Simulation summary

When cubic TiPdSn (space group No. 216) (in the HfPdSn lattice) is calculated with PET-MAD-S 1.6 (machine-learned potential), the VRH shear modulus G is 44.77 GPa, the E_Hill is 115.0 GPa, the elastic constant C11 is 136.3 GPa, the elastic constant C12 is 65.56 GPa, the elastic constant C44 is 52.39 GPa and the VRH Poisson's ratio is 0.285.
When CdCuW2O8 (space group P2) is calculated with SevenNet-0 (machine-learned potential), the VRH shear modulus G is 29.73 GPa, the E_Hill is 79.36 GPa, the VRH Poisson's ratio is 0.335, the isotropic aggregate V_P is 4.027 km s⁻¹, the transverse wave speed c_T in a polycrystalline solid is 2.006 km s⁻¹ and the Debye temperature derived from elastic moduli is 288.1 K.
We ran PET-OMAD-S (machine-learned potential) on PdSi (space group P63/mmc) and found that its VRH shear modulus G is 39.55 GPa, its E_Hill is 109.5 GPa, its ΔE relative to P213 is 17.00 meV atom⁻¹ and its VRH Poisson's ratio is 0.385.
We ran SevenNet-0 (machine-learned potential) on tetragonal MnCuAl4 (space group No. 97) and found that its VRH shear modulus G is 21.15 GPa, its E_Hill is 58.52 GPa, its elastic constant C11 is 108.2 GPa, its elastic constant C12 is 81.41 GPa, its elastic constant C13 is 66.12 GPa and its elastic constant C33 is 111.3 GPa.
When Fe3CoB4 (space group C222) is calculated with PET-OMat-S (machine-learned potential), the VRH shear modulus G is 133.6 GPa, the E_Hill is 341.4 GPa, the frequency of the highest optical mode at Γ in the computed cell is 737.1 cm-1, the configurational energy (Imm2 ordering taken as zero) is 7.088 meV atom⁻¹, the VRH Poisson's ratio is 0.278 and the isotropic aggregate V_P is 7.848 km s⁻¹.
When ZnTe (space group F-43m) is calculated with Stillinger-Weber (force field), the VRH shear modulus G is 19.99 GPa, the E_Hill is 53.04 GPa, the elastic constant C11 is 72.97 GPa, the elastic constant C12 is 40.18 GPa and the elastic constant C44 is 22.81 GPa. When it is measured, the shear modulus is 23.4 GPa, the Young's modulus is 61.1 GPa, the C11 is 72.2 GPa (cubic), the C12 is 40.7 GPa (cubic) and the C44 is 30.8 GPa (cubic).
We ran MACE-MPA-0 (machine-learned potential) on trigonal ScInN2 (space group No. 164) and found that its VRH shear modulus G is 107.6 GPa, its E_Hill is 266.2 GPa, its elastic constant C11 is 341.5 GPa, its elastic constant C12 is 101.5 GPa, its elastic constant C13 is 81.47 GPa and its elastic constant C33 is 308.6 GPa.
We ran PET-MAD-S 1.6 (machine-learned potential) on orthorhombic W5GeSi9 (space group No. 42) and found that its VRH shear modulus G is 172.3 GPa and its E_Hill is 401.3 GPa.
We ran MACE-MPA-0 (machine-learned potential) on rhombohedral BiRuO3 (space group No. 160) and found that its VRH shear modulus G is 42.71 GPa, its E_Hill is 114.3 GPa, its elastic constant C11 is 179.9 GPa, its elastic constant C12 is 97.88 GPa, its elastic constant C13 is 85.45 GPa and its elastic constant C33 is 163.1 GPa.
When rock-salt barium monotelluride (space group No. 225) is calculated with PBE, the VRH shear modulus G is 16.61 GPa, the E_Hill is 41.69 GPa, the elastic constant C11 is 66.84 GPa, the elastic constant C12 is 9.16 GPa and the elastic constant C44 is 11.28 GPa.
When WZ indium(III) phosphide is calculated with PBE, the VRH shear modulus G is 30.92 GPa, the E_Hill is 78.98 GPa, the elastic constant C11 is 103.8 GPa, the elastic constant C12 is 41.86 GPa and the elastic constant C13 is 30.43 GPa. When InP (F-43m) is measured, the Young's modulus is 95 GPa (polycrystal). When InP (zincblende, F-43m) is measured, the shear modulus is 36.5 GPa (isotropic polycrystal average).
When rhombohedral GaIn3P2Sb2 (space group No. 160) is calculated with SevenNet-l3i5 (machine-learned potential), the VRH shear modulus G is 18.45 GPa, the E_Hill is 48.21 GPa, the elastic constant C11 is 65.31 GPa, the elastic constant C12 is 30.55 GPa, the elastic constant C13 is 25.51 GPa and the elastic constant C33 is 80.75 GPa.